| Formula | Symmetry | Case | Theory | Remark | Result | lab value |
|---|---|---|---|---|---|---|
| TaZr3Mo3Al | #146 | - | DFT-HSE06 | - | calculated band gap 0.00 eV | - |
| Ti5Ni3 | #123 | on the lattice of Ti5Ir3 | DFT-HSE06 | - | density of states within about 0.2 eV of the Fermi level 0.618 states/eV per atom | - |
| Zr3InB | #221 | - | PET-MAD-S 1.6 (machine-learned potential) | without LO-TO splitting | highest zone-center phonon frequency 530 cm-1 | - |
| Ca4La3YZn4 | #8 | - | optB88-vdW | doubtful: it includes the strain energy of another functional's geometry | formation energy -0.22 eV/atom | - |
| LiThNTe | #166 | - | DFT-r2SCAN | - | density 7.320 g/cm³; mean distance to the nearest neighbour 2.474 Å; lattice constant a 4.182 Å; lattice constant c 34.20 Å; mean distance from the Te site to its 4 nearest neighbours 2.686 Å | - |
| AlBN2 | #8 | -0.75% biaxial strain in the (001) plane | DFT-HSE06 | - | calculated band gap 4.21 eV | - |
| In2Ga2S5Se | #5 | - | SCAN0 | - | calculated band gap 1.92 eV | - |
| Sc3In2Al2N7 | R-3m | - | DFT-r2SCAN | without LO-TO splitting | highest zone-center phonon frequency 714 cm-1 | - |
| Hf2TaVC4 | #139 | - | DFT-PBEsol | - | formation energy -0.72 eV/atom | - |
| Y3GaO6 | #36 | - | DFT-HSE06 | - | calculated smallest direct gap 5.609 eV | band gap = 5.49 eV (powder, UV-visible absorption) |
| ZrIr2Zn | #123 | - | DFT-r2SCAN | - | lattice constant a 4.171 Å; lattice constant c 3.565 Å; density 14.49 g/cm³; mean distance to the nearest neighbour 2.743 Å; shortest distance from Zr to its first shell of neighbours 2.743 Å; longest distance from Zr to its first shell of neighbours 2.949 Å | - |
| ordered Zr1.5Ti0.5Pd | #38 | - | DFT-PBEsol | - | bulk modulus 138 GPa | - |